Simulation summary

formula; symmetry; theory; result; observed
TmPt4In; F-43m, #216; r²SCAN; E_form -0.87 eV per atom; -
NaPb2IO6; P21/c, #14; r²SCAN; magnetization M 0.00 Bohr magnetons per atom; -
Mn2TaO6; P42/mnm, #136; PBE; "mass density 6.83 g/cm^3; E_hull (compound itself excluded from the hull) 8 meV/atom; atomisation energy per atom 5.97 eV per atom; density of states at the Fermi energy 0.17 per eV per atom"; -
CrSi2B2; Pnnm, #58; PBE; "maximum atomic magnetic moment μ_max 1.07 μ_B; spontaneous magnetization 0.00 T; unsigned degree of spin polarisation at E_F 0.0 %; energy of the lowest non-ferromagnetic order relative to the ferromagnetic state -15 meV per magnetic atom"; -
TiAl4C4; P-3m1; PBE; "modulus of rigidity (G) 111 GPa; elastic modulus 275 GPa"; -
Ti5Al3N; P63/mcm, #193; r²SCAN; calculated VBM–CBM gap 0.00 eV; -
MgMn2P2; I4/mmm, #139; r²SCAN; "maximum atomic magnetic moment μ_max 1.89 μ_B; spontaneous magnetization 0.65 T; unsigned degree of spin polarisation at E_F 33 %; energy of the lowest non-ferromagnetic order relative to the ferromagnetic state 18 meV per magnetic atom"; -
NiThTe3; Cmcm, #63; r²SCAN; "maximum atomic magnetic moment μ_max 1.05 μ_B; spontaneous magnetization 0.00 T; energy of the lowest non-ferromagnetic order relative to the ferromagnetic state -103 meV per magnetic atom"; -
K2LiFeH6; Fm-3m, #225; r²SCAN; "mass density 2.14 g/cm^3; atomisation energy per atom 2.40 eV per atom"; -
WS2; R3m, #160; PBE; volume per atom 21.9 Å^3/atom; WS2 (P63/mmc): volume 17.68 Å³/atom (diffraction)
Bi2FeAlO6; C2/m, #12; r2SCAN+U; volume per atom 13.3 Å^3/atom; -
RbAgBr4; P21/c, #14; r2SCAN+rVV10; volume per atom 32.1 Å^3/atom; -
KAlICl3; Pna21, #33; DD-r2SCANH with spin-orbit coupling; DD-r2SCANH minimum direct gap minus fundamental gap 0.02 eV; -
Li2ZnB2O5; P21, #4; HSE06; "calculated direct gap E_g^dir 6.55 eV; E_hull (compound itself excluded from the hull) 27 meV/atom"; -
Fe3Sn2Sb; P6/mmm; PBE; "maximum atomic magnetic moment μ_max 2.23 μ_B; spontaneous magnetization 0.00 T; unsigned degree of spin polarisation at E_F 0.0 %; energy of the lowest non-ferromagnetic order relative to the ferromagnetic state -2.5 meV per magnetic atom"; -
V2RuOs; Fm-3m, #225; r²SCAN; volume per atom 13.6 Å^3/atom; -
K4V7SbO20; Pc, #7; r2SCAN+U; calculated VBM–CBM gap 0.70 eV; -
CaLu2O4; Fd-3m, #227; r2SCANh; "calculated direct gap E_g^dir 5.23 eV; mass density 7.22 g/cm^3; E_hull (compound itself excluded from the hull) 37 meV/atom"; CaLu2O4 (CaFe2O4 type, Pnma): density 8.09 g/cm³ (single crystal, X-ray diffraction)
GeO2; I-4m2; PBE; calculated direct gap E_g^dir 3.39 eV; GeO2 (rutile, P42/mnm): band gap 4.68 eV (10 K, optical absorption)
Fe5Co3; Im-3m, #229; PBE; E_form -0.07 eV per atom; -
CsBa2CrTe5; Amm2, #38; r2SCAN+rVV10; "mass density 5.72 g/cm^3; atomisation energy per atom 3.66 eV per atom; density of states at the Fermi energy 0.175 per eV per atom"; -
HgBr2; Cmc21, #36; HSE06; calculated direct gap E_g^dir 3.49 eV; band gap 3.3 eV
SrNpS2; R-3m, #166; r²SCAN; "maximum atomic magnetic moment μ_max 3.71 μ_B; spontaneous magnetization 0.00 T; unsigned degree of spin polarisation at E_F 0.0 %; energy of the lowest non-ferromagnetic order relative to the ferromagnetic state -223 meV per magnetic atom"; -
MgHf2CN2; P-3m1; HSE06; calculated VBM–CBM gap 0.05 eV; -